Task: estimate the HSE06 result for the (110) tetragonal Hf5MnFe4 surface (P4/mmm, No. 123) (4.4 Å thick film).
Answer: computed band-gap energy 0.00 eV

Q: What does PET-OMAD-S (machine-learned potential) give for the (100) orthorhombic V5Ge surface (Cmmm, No. 65) (8.2 Å thick film)?
A: The surface energy is 2.35 J m-2.

Task: estimate the BEEF-vdW result for the (100) monoclinic RhPt2Cu8 surface (C2/m, No. 12) (12.7 Å thick film) (remark: doubtful: it includes the strain energy of another functional's geometry).
Answer: surface energy 1.78 J m-2

Q: What does HSE06 give for a neutral Sb-on-Ir antisite (next to 6 La and 3 Sb) in trigonal LaIrSb (P31m, No. 157) (27-site supercell)?
A: The average DOS within approximately ±0.4 eV of the Fermi level is 0.329 states/eV per atom.

Q: What does optPBE-vdW give for the (010) monoclinic K5AuCl4 surface (C2/m, No. 12) (8.9 Å thick film)?
A: The conduction band minimum below the vacuum level is 2.01 eV.

Q: What does SG4 give for the (110) tetragonal Zn2OSe surface (I-42d, No. 122) (5.4 Å thick film) (remark: doubtful: it includes the strain energy of another functional's geometry)?
A: The surface energy is 0.52 J m-2.

Q: What does HSEsol give for the (100) surface of Ba2Ca2SbBiS (I4mm) (5.2 Å film)?
A: The computed band-gap energy is 1.62 eV.

Task: estimate the MN12-SX result for cubic perovskite potassium niobate.
Answer: computed band-gap energy 3.14 eV

Task: estimate the HSE06 result for cubic Ti3Sn (Pm-3m, No. 221).
Answer: average DOS within approximately ±0.4 eV of the Fermi level 0.860 states/eV per atom

Q: What does HSE06 give for a neutral Mg vacancy (7-fold site) in Mg6La2Si3 (P31m) (66-atom cell, from the pure elements) (remark: doubtful: it includes the strain energy of another functional's geometry)?
A: The ΔE_f is 1.63 eV.

Task: estimate the HSE06 result for In substituting for Al in CaAu8Al4 (C2/m) (1 in 8).
Answer: ΔE_sub 0.84 eV

Task: estimate the PBEsol result for the (11-20) hexagonal Mo3Ru2Ni surface (P-6m2, No. 187) (4.1 Å thick film) (remark: doubtful).
Answer: average DOS within approximately ±0.2 eV of the Fermi level 1.230 states/eV per atom

Q: What does PBEsol give for a (111) slab of TiRh3 (approximately 13 Å thick, with Co on the outermost Rh sites)?
A: The electron work function is 4.67 eV.

Task: estimate the r²SCAN result for a neutral Al-on-Cu antisite in cubic Ni3CuAl4 (Im-3m, No. 229) (32-site supercell).
Answer: average DOS within approximately ±0.4 eV of the Fermi level 0.299 states/eV per atom

Task: estimate the HSE06 result for a (10-10) slab of Ti3In (thickness t ≈ 10 Å) (remark: doubtful: the cells may differ in a second way, such as a distortion that only some of them made, so their differences needn't come from the stated change).
Answer: average DOS within approximately ±0.2 eV of the Fermi level 0.823 states/eV per atom

Task: estimate the LDA result for In3Ga3P4Sb2 (Cm) (remark: doubtful: it includes the strain energy of another functional's geometry).
Answer: mixing energy relative to Ga3P2Sb and In3P2Sb in the Cm structure 5.435 meV atom⁻¹

Q: What does PET-OMAD-S (machine-learned potential) give for orthorhombic zinc telluride (Pmmn, No. 59)?
A: The volume is 30.7 Å3/atom.
Measurements on ZnTe (F-43m) find a volume of 28.22 Å³/atom (diffraction).

Q: What does MS-B86bl give for hexagonal NbMoN2 (P6_3/mmc, No. 194)?
A: The average DOS within approximately ±0.2 eV of the Fermi level is 0.268 states/eV per atom.

Task: estimate the r²SCAN result for Hg on the Zn site in stannite copper zinc germanium selenide (1/4 substitution).
Answer: computed E_gap (HOMO-LUMO) 0.027 eV

Task: estimate the PBEsol result for Cl on the O site (site 4 of 5) in monoclinic rubidium lanthanum tungstate (C2/m, No. 12) (1/16 substitution).
Answer: computed largest spacing between adjacent energy levels near the Fermi level 2.745 eV and computed E_gap (HOMO-LUMO) 0.590 eV

Q: What does HSE06 give for Pb on the In site (6-fold site) in rhombohedral MgSnIn4S8 (R3m, No. 160) (1/8 substitution)?
A: The average DOS within approximately ±0.4 eV of the Fermi level is 0.100 states/eV per atom.

Q: What does r²SCAN give for the (001) tetragonal Sc2N surface (I4_1/amd, No. 141) (4.7 Å thick film)?
A: The ⟨d_NN⟩ is 2.157 angstrom, the z_max − z_min of the slab's atomic positions is 2.557 angstrom and the minimum distance between any two atoms is 2.117 angstrom.

Q: What does rVV10 give for a neutral Te vacancy (site 5 of 7) in trigonal ordered W0.5Mo0.5S0.25Te1.75 (P3m1, No. 156) (36-site supercell)?
A: The computed E_gap (HOMO-LUMO) is 0.039 eV.

Task: estimate the PBEsol result for the (100) tetragonal MoCr4 surface (I4/m, No. 87) (9.7 Å thick film).
Answer: surface energy 3.51 J m-2